At the DFT-PBEsol level, Co₂Ag₃Cu (P3m1) shows a lattice constant a of 2.689 Å, a lattice constant c of 13.33 Å, a density of 10.05 g/cm³, a mean distance to the nearest neighbour of 2.619 Å and a shortest distance between two atoms of 2.478 Å.

At the DFT (r2SCAN) level, Sc₂Pd₅Al (Pbam) shows a lattice constant a of 5.595 Å, a lattice constant b of 10.96 Å and a lattice constant c of 4.116 Å.

According to DFT (r2SCAN), YHf2Rh3 (P4/mmm) has a lattice constant a of 3.236 Å, a lattice constant c of 10.45 Å, a density of 11.45 g/cm³, a mean distance to the nearest neighbour of 2.797 Å and a mean distance from Hf to its 8 nearest neighbours of 2.774 Å.

At the DFT (r2SCAN) level, Fe substituting for Ru (next to 8 Al) in TiTa2Ru5Al2 (P4/mmm) (20% Fe) shows a lattice constant a of 3.072 Å, a lattice constant c of 15.10 Å, a mean distance from the doped site to its 8 nearest neighbours of 2.532 Å and a change in volume per atom of -2.093 %.

At the DFT (r2SCAN) level, a Mg-on-In substitution (site 2 of 3) in In₃Ga₂Al₃As₈ (P222) (site fraction 1/6) shows a lattice constant a of 5.791 Å, a lattice constant b of 5.793 Å, a lattice constant c of 11.78 Å, a mean distance from the doped site to its 4 nearest neighbours of 2.591 Å and a change in volume per atom of -0.429 %.

According to DFT-PBEsol, a (0001) film of Rh2Ni3 (about 10 Å thick ({111} on the underlying cubic axes)) has a lattice constant a of 2.587 Å, a mean distance to the nearest neighbour of 2.544 Å and a height between the outermost atoms of 8.287 Å.

According to DFT (r2SCAN), Rh₃CoNi₃Al₇ (P1) has a lattice constant a of 4.165 Å, a lattice constant b of 5.069 Å and a lattice constant c of 8.724 Å.

According to DFT (r2SCAN), Co₂PdNi (P6̄m2) has a lattice constant a of 2.572 Å and a lattice constant c of 8.311 Å.

At the DFT-PBEsol level, SmRuGe (P4/nmm) shows a lattice constant a of 4.267 Å, a lattice constant c of 6.705 Å, a density of 8.815 g/cm³, a mean distance to the nearest neighbour of 2.666 Å and a mean distance from Sm to its 10 nearest neighbours of 3.140 Å.

According to DFT (r2SCAN), As substituting for Sn in Ti5Sn3 (P63/mcm) (1 in 12) has a lattice constant a of 8.008 Å, a lattice constant c of 5.410 Å, a mean distance from the doped site to its 11 nearest neighbours of 2.817 Å and a change in volume per atom of -1.355 %.

According to r²SCAN+D3(BJ), Nb₃Se₂ (Fmmm) has a lattice constant a of 4.800 Å, a lattice constant b of 4.790 Å, a lattice constant c of 16.72 Å, a density of 7.546 g/cm³, a mean distance to the nearest neighbour of 2.696 Å and a mean distance from Se to its 5 nearest neighbours of 2.698 Å.

At the DFT (r2SCAN) level, an Ag-on-Pd substitution (12-fold site) in La₃Pd₅Si (C2/m) (site fraction 1/20) shows a lattice constant a of 10.78 Å, a lattice constant b of 13.20 Å, a lattice constant c of 7.517 Å, a mean distance from the doped site to its 2 nearest neighbours of 2.609 Å and a change in volume per atom of 0.671 %.

At the DFT (r2SCAN) level, a Ge-on-As substitution (next to 2 Al and 2 Ga) in Ga₃AlAs₂Sb₂ (Amm2) (dopant: Ge, 25%) shows a lattice constant a of 4.181 Å, a lattice constant b of 8.348 Å, a lattice constant c of 11.85 Å, a mean distance from the doped site to its 4 nearest neighbours of 2.455 Å and a change in volume per atom of 0.146 %.

At the DFT-PBEsol level, Ba₂Ag (P31m) shows a lattice constant a of 9.000 Å and a lattice constant c of 5.021 Å.

At the DFT (r2SCAN) level, N substituting for O (2-fold site) in YC3O6H3 (R3m) (1 in 12) shows a lattice constant a of 10.42 Å, a lattice constant c of 3.931 Å, a mean distance from the doped site to its nearest neighbour of 1.272 Å and a change in volume per atom of 0.851 %.

According to DFT-PBEsol, YAuSi (P6₃mc) has a lattice constant a of 4.249 Å and a lattice constant c of 7.669 Å. Measurements on YAuSi (P63mc) find a = 4.288 Å (single crystal, single-crystal diffractometry).

At the DFT (r2SCAN) level, AlZrTaO6 (P42nm) shows a lattice constant a of 4.669 Å and a lattice constant c of 9.172 Å.

According to DFT (r2SCAN), Hf2RhAu3 (P4mm) has a lattice constant a of 3.498 Å and a lattice constant c of 8.711 Å.

According to DFT (r2SCAN), Si₄CGe₃ (C2) has a lattice constant a of 11.69 Å, a lattice constant b of 5.252 Å and a lattice constant c of 10.41 Å.

According to r²SCAN+D3(BJ), a P-on-S substitution (site 1 of 2) in TaS₂H (R3m) (site fraction 1/14) has a lattice constant a of 3.335 Å, a lattice constant c of 18.50 Å, a mean distance from the doped site to its 6 nearest neighbours of 2.492 Å and a change in volume per atom of -1.052 %.

At the DFT (r2SCAN) level, a Br-on-P substitution in molybdenum phosphide (P3m1) (site fraction 1/18) shows a lattice constant a of 3.249 Å, a lattice constant c of 3.191 Å, a mean distance from the doped site to its 6 nearest neighbours of 2.541 Å and a change in volume per atom of 1.142 %.

At the DFT (r2SCAN) level, SrMnF₅ (C2/c) (remark: not the ground state) shows a lattice constant a of 9.346 Å, a lattice constant b of 6.567 Å and a lattice constant c of 8.150 Å.

According to DFT (r2SCAN), a Fe-on-vanadium substitution (site 2 of 2) in V₂Ir₃Pt₃ (P6̄m2) (site fraction 1/6) has a lattice constant a of 5.478 Å, a lattice constant c of 4.386 Å, a mean distance from the doped site to its 12 nearest neighbours of 2.731 Å and a change in volume per atom of 0.177 %.

At the DFT (r2SCAN) level, NaAgF₂ (P6₃/mmc) shows a lattice constant a of 3.226 Å and a lattice constant c of 11.66 Å.

According to DFT (r2SCAN), CdGeAs2 (Fdd2) has a lattice constant a of 8.465 Å, a lattice constant b of 8.472 Å, a lattice constant c of 11.29 Å, a density of 5.495 g/cm³, a mean distance to the nearest neighbour of 2.497 Å and a mean distance from Ge to its 4 nearest neighbours of 2.446 Å. In the lab, CdGeAs2 (I-42d) shows a density of 5.61 g/cm³ (298 K, pycnometry).

According to DFT (r2SCAN), KPbIrH₆ (P3m1) has a lattice constant a of 5.105 Å and a lattice constant c of 5.273 Å.

According to hybrid DFT (HSE06), CdSnO3 (R3c) has a lattice constant a of 5.515 Å and a lattice constant c of 14.06 Å.

According to DFT (r2SCAN), a Sb-on-Te substitution in Y₄GeBi₂Te (P2/m) (site fraction 1/4) has a lattice constant a of 7.591 Å, a lattice constant b of 4.358 Å, a lattice constant c of 7.580 Å, a mean distance from the doped site to its 6 nearest neighbours of 3.067 Å and a change in volume per atom of 0.081 %.

At the DFT (r2SCAN) level, a Te-on-Ge substitution in stannite Cu₂HgGeS₄ (site fraction 1/4) shows a lattice constant a of 5.515 Å, a lattice constant c of 10.78 Å, a mean distance from the doped site to its 4 nearest neighbours of 2.588 Å and a change in volume per atom of 2.984 %.

At the DFT (r2SCAN) level, Cd substituting for Ir in Sr4IrO6 (R-3c) (1 in 4) shows a lattice constant a of 9.855 Å, a lattice constant c of 11.88 Å, a mean distance from the doped site to its 6 nearest neighbours of 2.316 Å and a change in volume per atom of 2.400 %.

At the DFT (r2SCAN) level, an Al-on-P substitution (site 3 of 4) in beta-zinc diphosphide (site fraction 1/16) shows a lattice constant a of 8.846 Å, a lattice constant b of 7.370 Å, a lattice constant c of 7.570 Å, a mean distance from the doped site to its 4 nearest neighbours of 2.481 Å and a change in volume per atom of 1.870 %.

According to hybrid DFT (HSE06), P substituting for O (site 1 of 3) in Ruddlesden–Popper Sr3Ti2O7 (I4/mmm) (1 in 28) has a lattice constant a of 3.913 Å, a lattice constant c of 20.81 Å, a mean distance from the doped site to its 2 nearest neighbours of 2.343 Å and a change in volume per atom of 3.654 %.